| formula | space group | case | functional | calculated VBM–CBM gap [eV] | experiment |
|---|---|---|---|---|---|
| MoAs2 | C2/m | - | AM05 | 0.00 | band gap 0 eV (a metal, no gap) |
| LaAl3 (lanthanum trialuminide) | R-3m | - | HISS+SOC | 0.00 | - |
| ScCl2Br | C2/m | - | r²SCAN | 3.76 | - |
| NaGaI4 | I-4 | - | evGW0@r²SCAN | 5.64 | - |
| TiAg | P-6m2 | 3 + 3 superlattice | HSE | 0.00 | - |
| Hg3ZnSeSTe2 | Amm2 | - | HSE | 0.33 | - |
| Sc2IrNi3 | R-3m | - | PBEsol+DMFT | 0.00 | - |
| Sc2AlGaN4 | C2/m | +2.4% biaxial strain in the (001) plane, other dimensions held | GGA-PBEsol | 1.15 | - |
| zircon (ZrSiO4) | - | +1.5% equibiaxial strain in (110) | LC-ωPBE | 12.16 | unstrained ZrSiO4 (I41/amd): band gap 7.1 eV (estimate from synchrotron-excited luminescence spectra) |
| GeSi5N8 | F-43m | at p = 6 GPa | DD-r²SCANH | 5.58 | - |
| HfZrN2 | R-3m | - | HSE | 0.00 | - |
| Be2Sn2P3As | C2 | - | TPSSh | 1.42 | - |
| TlAuI2 | C2/m | +1% uniaxial deformation along [001] | SCAN+rVV10 | 1.74 | - |
| RbPdO6Br | P312 | keeping the CsPdO6Br lattice | PBEsol+DMFT | 2.60 | - |
| V8Pt | I4/mmm | - | HSE | 0.00 | - |
| La2Y2PSbBi2 | P2/m | - | HISS | 0.00 | - |